Simulation summary

molybdenum in Im-3m, (111) slab, d_slab = 9.9 Å; DFT-PBE; work function: 4.00 eV; vs observed: work function = 4.3 eV (single crystal, (111) face, thermionic emission)
willemite-II silicon nitride; DFT-PBE; computed widest gap near the Fermi level: 4.145 eV; computed gap between filled and empty levels: 4.145 eV; vs observed: Si3N4 (amorphous): band gap = 5.0 eV (298 K)
CoNi3Al4 in Im-3m; optB88-vdW; density of states within about 0.4 eV of the Fermi level: 0.532 states/eV per atom; spin polarisation near the Fermi level: -8.13 %; largest spin moment on one atom: 0.403 μB
cadmium oxide in F-43m, (110) slab, d_slab = 3.6 Å; hybrid DFT (HSE06); computed smallest direct gap: 2.227 eV; vs observed: bulk CdO (Fm-3m): smallest direct gap = 2.28 eV (100 K, thermoreflectance)
ScTaFe2 in Fm-3m; DFT-PBEsol; lattice constant a: 6.055 Å
CaYAsS in P4/mmm, (110) slab, d_slab = 5.7 Å; DFT-PBEsol; surface energy: 0.64 J/m2
Cd2HgSSe2 in Imm2; Stillinger-Weber (force field); bulk modulus: 57 GPa
SnGe in Pmma, v_Sn (q = 0), simulation box of 32 atoms; RPBE+D3; density of states within about 0.4 eV of the Fermi level: 0.237 states/eV per atom
cubic cesium lead chloride in Pm-3m; DFT-PBE; energy of formation: -1.57 eV/atom
Ga2AlInS6 in R3; PBEsol+D3(BJ); energy of mixing from GaAlS3 and GaInS3 in the R-3 structure: 12.90 meV/atom
Fe3Ge in Pm-3m, (111) surface, 6.2 Å film; DFT-PBEsol; net moment: 1.65 μB/atom
ZrSi2, (110) film, about 7 Å thick, with Hf for the outermost Zr; DFT-PBEsol; mean distance to the nearest neighbour: 2.513 Å; height between the outermost atoms: 5.926 Å; distance from a replaced site to the nearest atom of the rest of the film: 2.598 Å
YCo2Ge2 in I4/mmm, (100) slab, d_slab = 5.9 Å; DFT-PBEsol; work function: 4.22 eV
WCTe in Cmc21, 2D sheet, 1-layer-thick film; DFT (LDA); density of states within about 0.2 eV of the Fermi level: 0.448 states/eV per atom
InAlO3 in Cc, (010) slab, d_slab = 12.1 Å; DFT-PBE; ionization energy: 6.55 eV
SnSi5Ge5C in Pm; LAK (remark: doubtful: it includes the strain energy of another functional's geometry); energy of formation: 0.30 eV/atom
WSTe in R3m, 2D sheet, 1-layer-thick film; PBE+D3(BJ); mean distance to the nearest neighbour: 2.526 Å; height between the outermost atoms: 3.408 Å; lattice constant a: 3.329 Å
BiSb3Se2Te4 in Cm, (010) slab, d_slab = 8.4 Å; DFT-PBE; computed band gap: 1.03 eV
SrB6 in Pm-3m, (110) surface, 8.8 Å film; DFT-PBEsol; surface energy: 3.05 J/m2
In2SeS in R3m; RPBE+D3 (remark: doubtful: it includes the strain energy of another functional's geometry); energy of formation: -0.59 eV/atom
Cd4TeS3 in P-43m; Stillinger-Weber (force field); shear modulus (Hill average): 33.65 GPa; Young's modulus (Hill average): 84.05 GPa; energy of mixing from CdTe and CdS in the F-43m structure: 33.92 meV/atom; Poisson's ratio (Hill average): 0.249; longitudinal speed of sound in a polycrystal: 4.406 km/s; transverse speed of sound in a polycrystal: 2.548 km/s
ZrSnS2Se2 in Pm, 2D sheet, 1-layer-thick film; PBE+D3(BJ); energy of formation: -0.83 eV/atom
Mg3CdHgSSe4 in Pm; PET-OMAD-S (machine-learned potential); transverse speed of sound in a polycrystal: 1.694 km/s; elastic Debye temperature: 191.3 K
BaPtAs in P213, (001) slab, d_slab = 10.2 Å; PET-OMat-S (machine-learned potential); surface energy: 0.57 J/m2